[r2SCAN+D3(BJ)] triclinic C4H4Cl2 (space group P-1), at 4.5 gigapascals (remark: doubtful): directionally averaged hole effective mass (harmonic mean) = 1.777 m₀
[r2SCAN] orthorhombic KHg2F5 (space group Immm) (remark: doubtful): directionally averaged hole effective mass (harmonic mean) = 4.604 m₀
[HSE06] Sr3CdO4 (space group Pm-3m): calculated minimum direct band gap = 2.091 eV
[HSE06] triclinic KB3S5 (space group P1): calculated energy band gap = 3.63 eV
[r2SCAN+D3(BJ)] trigonal Hf3Ti2Se9Te (space group P3m1), uniaxial strain ∥ [11-20]: -3%: calculated energy band gap = 0.00 eV
[HISS] trigonal Co3CuSn4 (space group P3m1): calculated energy band gap = 0.00 eV
[LDA] KIrS2 (space group P-3m1): formation energy per atom = -0.88 eV per atom
[HSE06] hexagonal Hf4B2GeZn (space group P-6m2): mean density of states in a window of roughly ±0.2 eV centred on EF = 0.409 states/eV per atom
[LDA] Heusler MnPd2Sb (space group Fm-3m): mean density of states in a window of roughly ±0.2 eV centred on EF = 0.451 states/eV per atom, ⟨vF⟩ = 5.256 10⁵ m/s, spin polarization near the Fermi level = -17.46 %, largest single-site spin moment (m_max) = 3.860 μB [measured: ordered moment = 4.4 μB (for Mn, magnetic and neutron diffraction study)]
[r2SCAN+rVV10] monoclinic Mo4Te7Se (space group Cm): volumetric mass density = 7.456 g/cm³, average nearest-neighbor distance = 2.677 Å, lattice constant a = 28.87 Å, b lattice parameter = 3.515 Å, c-axis length = 6.086 Å, ∠(a, c) of the conventional cell = 102.1 degrees
[PBEsol+DMFT] orthorhombic Hf4Zr2FeAs2 (space group Amm2): calculated energy band gap = 0.00 eV
[r2SCAN+D3(BJ)] α-tetrathiafulvalene (C6H4S4), (001) biaxial strain, ε = +1.5%: average volume per atom = 13.8 Å³ per atom [measured: unstrained C6H4S4 (P21/c): volume = 14.38 Å³/atom (290 K, diffraction)]
[HSE06] In2Hf3N4 (space group P-3m1): average volume per atom = 13.5 Å³ per atom
[PBEsol] hexagonal CrPb2 (space group P6_222): mean density of states in a window of roughly ±0.2 eV centred on EF = 0.673 states/eV per atom, spin polarization near the Fermi level = -3.08 %, largest single-site spin moment (m_max) = 3.510 μB
[PBEsol] MoWAl6 (space group C2/m): formation energy per atom = -0.18 eV per atom
[GFN1-xTB (tight binding)] orthorhombic AlB4N3P2 (space group Fmm2): CBM effective mass = 0.53 m₀